Crystal; Symmetry; System; Theory; Remark; Result; experiment
ordered Ge0.9Si0.1; I-4m2; -; DFT-PBEsol; -; lowest optical phonon at the zone centre (negative if imaginary) 61.05 cm⁻¹; -
BaCaHf2O6; P4/mmm; -; DFT-PBE; -; energy of formation -3.32 eV/atom; -
Hf2TiNbN4; Cmmm; -; SevenNet-0 (machine-learned potential); -; volume 11.1 Å³/atom; -
Au2PtSn; Fm-3m; -; DFT (LDA); -; "density of states within about 0.2 eV of the Fermi level 0.446 states/eV per atom; mean Fermi velocity 7.599 10⁵ m/s"; -
Hf3GeO8; P4/mmm; -; DFT-PBE; -; volume 10.6 Å³/atom; -
Li2PbSrH6; P4/mmm; -; DFT-PBEsol; -; volume 10.5 Å³/atom; -
Na3VP2Cl2; Fmm2; -; DFT (r2SCAN); -; hole mass (harmonic mean over directions) 1.286 m_e; -
ZrNiSi2; P4/mmm; -; DFT-PBEsol; -; volume 14.2 Å³/atom; -
Li2TiSiO5; P4/nmm; +0.75% biaxial strain in the (001) plane; PET-OMat-S (machine-learned potential); -; volume 10.5 Å³/atom; -
CoNiSi4; P4/mmm; -; SevenNet-0 (machine-learned potential); -; volume 13.1 Å³/atom; -
FeNbO4; Cmmm; -; DFT-PBE; "not the ground state; doubtful"; "density of states within about 0.2 eV of the Fermi level 0.102 states/eV per atom; spin polarisation near the Fermi level -29.88 %"; -
Sr5Fe2IrO10; I4/mmm; -; PBE+U; -; largest spin moment on one atom 4.090 μB; -
TiTaNbRu3; Amm2; -2.4% biaxial strain in the (010) plane; DFT (r2SCAN); -; "lattice constant a 2.990 Å; lattice constant b 4.535 Å; lattice constant c 13.26 Å; density 11.54 g/cm³; mean distance to the nearest neighbour 2.628 Å; shortest distance from Ti to its first shell of neighbours 2.563 Å"; -
AgCu3Ni2Sn2; R3m; at 2.5 GPa; DFT-PBE; -; calculated band gap 0.00 eV; -
AgCuSnBi; P3m1; -; DFT-PBEsol; -; energy of formation 0.02 eV/atom; -
FeCoNi2; Pmm2; -2.4% biaxial strain in the (100) plane; DFT-PBEsol; -; net moment 1.36 μB/atom; -
TiTaC2; P4/mmm; -; SevenNet-l3i5 (machine-learned potential); -; volume 10.8 Å³/atom; -
TiHf3Se4Te4; P3m1; -; DFT (r2SCAN); -; density of states within about 0.4 eV of the Fermi level 0.228 states/eV per atom; -
Li2Mn3GaO8; R-3m; +2.25% shear strain between [11-20] and [0001]; DFT (r2SCAN); -; "density of states within about 0.4 eV of the Fermi level 0.215 states/eV per atom; spin polarisation near the Fermi level -64.33 %; largest spin moment on one atom 2.566 μB; energy relative to the unstrained cell 1.073 meV/atom; shear stress 1.551 GPa"; -
WReSSe3; P3m1; -; MACE-MPA-0 (machine-learned potential); doubtful: it includes the strain energy of another functional's geometry; energy of formation -0.35 eV/atom; -
Cs2KInI6; Fm-3m; +2.4% biaxial strain in the (001) plane; DFT-PBEsol; -; mean electron mass 0.33 m_e; -
zinc-blende Si0.5Ge0.5; -; at 2 GPa; DFT (LDA); -; "lattice constant a 5.456 Å; density 4.120 g/cm³; mean distance to the nearest neighbour 2.362 Å; shortest distance from Si to its first shell of neighbours 2.362 Å; longest distance from Si to its first shell of neighbours 2.362 Å; change in volume -2.194 %"; -
Ru11Ir; Pmm2; -; DFT (LDA); -; density of states within about 0.4 eV of the Fermi level 0.842 states/eV per atom; -
t-ZrO2; -; +1.6% uniaxial strain along [100]; GW (G0W0 from LDA); -; calculated band gap 5.69 eV; unstrained ZrO2 (tetragonal, P42/nmc): band gap = 5.8 eV
Zr2Si3C5; R3m; -; MACE-MPA-0 (machine-learned potential); -; energy of formation -0.02 eV/atom; -
CoCu; P63/mmc; -; DFT (r2SCAN); -; net moment 0.92 μB/atom; -
ordered Sn0.2Ge0.8Se0.2Te0.8; R3m; +0.75% uniaxial strain along [0001]; PET-OMat-S (machine-learned potential); -; volume 28.6 Å³/atom; -
MgSn5O6; P4mm; +1.5% biaxial strain in the (001) plane, other dimensions held; vdW-DF-cx; -; mean electron mass 0.38 m_e; -
InAlO3; R3m; -; MACE-MPA-0+D3(BJ) (machine-learned potential); -; energy of formation -2.25 eV/atom; -
Bi2Te3; -; sheet; DFT-PBEsol; -; calculated band gap 0.95 eV; -
PtNi5; P2/m; +0.75% uniaxial strain along [010]; optB88-vdW; -; "density of states within about 0.2 eV of the Fermi level 1.681 states/eV per atom; spin polarisation near the Fermi level -74.89 %; largest spin moment on one atom 0.697 μB"; -
zinc-blende AlSb; -; +3% biaxial strain in the (001) plane, other dimensions held; DFT (r2SCAN); without LO-TO splitting; top optical phonon 295 cm-1; unstrained AlSb (F-43m): highest zone-centre phonon = 319 cm⁻¹ (infrared reststrahlen reflectivity)